Simulation summary

* rock salt ClLi (#225): PBE calculated smallest direct gap 6.567 eV [experiment: band gap = 9.4 eV (rock salt, mostly low-temperature values)]
* Cl₆InLiTl₂ (#164): GLLB-SC calculated smallest direct gap 6.125 eV
* ordered Mg₀.₅Zn₀.₅O (#160): PBE calculated smallest direct gap 1.351 eV [experiment: Mg0.5Zn0.5O (alloy, P63mc): band gap = 4.5 eV (film)]
* Al₂LaLuO₆ (#44): PBEsol calculated smallest direct gap 4.356 eV
* ordered Hf₀.₂₅Zr₀.₂₅Ti₀.₅O₂ (#21): HSE06 calculated smallest direct gap 3.695 eV
* HfS₂ (#122): revPBE calculated smallest direct gap 2.331 eV
* AlBN₂ (#156), -2.4% biaxial strain in the (0001) plane: LDA calculated smallest direct gap 5.042 eV
* LaNaO₆Ti₂ (#225), at 1.5 GPa: r2SCAN calculated smallest direct gap 2.255 eV
* O₈PbSiZr₂ (#82): r2SCAN calculated smallest direct gap 2.521 eV
* Pb5STe4 (I4/mmm), at 4 GPa: LDA (remark: doubtful: the gap is so narrow that the bands may be crossed or inverted) calculated smallest direct gap 0.043 eV
* N₂RuZr (#166): BLYP calculated smallest direct gap 0.608 eV
* InSe, atomically thin sheet: r2SCAN calculated smallest direct gap 2.015 eV
* In₃O₆Sc (#146), +4.5% shear strain between [1-100] and [11-20]: HSE03 calculated smallest direct gap 3.309 eV
* Cd₅S₅SeZn (#156), at 0.5 GPa: HSE06@PBE calculated smallest direct gap 1.628 eV
* GeSi2O6 (C222), +2% uniaxial strain along [001]: vdW-DF-cx calculated smallest direct gap 4.686 eV
* C₂SiZr (#186): rev-vdW-DF2 calculated smallest direct gap 0.856 eV
* MgS (#186), +1.2% biaxial strain in the (0001) plane: HSE06@PBE calculated smallest direct gap 4.473 eV
* ordered AgGa₀.₅Al₀.₅S₂ (#82): HSE06@PBE calculated smallest direct gap 2.525 eV
* HfSSe (#156), +1.5% uniaxial strain along [0001]: GW (G0W0 from PBE) calculated smallest direct gap 2.419 eV
* FeNbSb half-Heusler: PBE0 calculated smallest direct gap 2.758 eV
* Al₅GaN₆ (#157): r2SCAN calculated smallest direct gap 4.393 eV
* γ-CuI, at 2 GPa: GW (G0W0 from PBE) calculated smallest direct gap 1.833 eV [experiment: CuI (sphalerite, F-43m) at ambient pressure: band gap = 3.06 eV (298 K)]
* ordered Hf₀.₅Ti₀.₅O₂ (#119): revPBE calculated smallest direct gap 2.437 eV
* Lu₂O₇Si₂ (#227), on the lattice of Lu2Ti2O7: PBEsol calculated smallest direct gap 3.980 eV [experiment: unstrained Lu2O7Si2 (C2/m): optical gap = 7.15 eV (10 K, exciton peak in synchrotron VUV luminescence excitation)]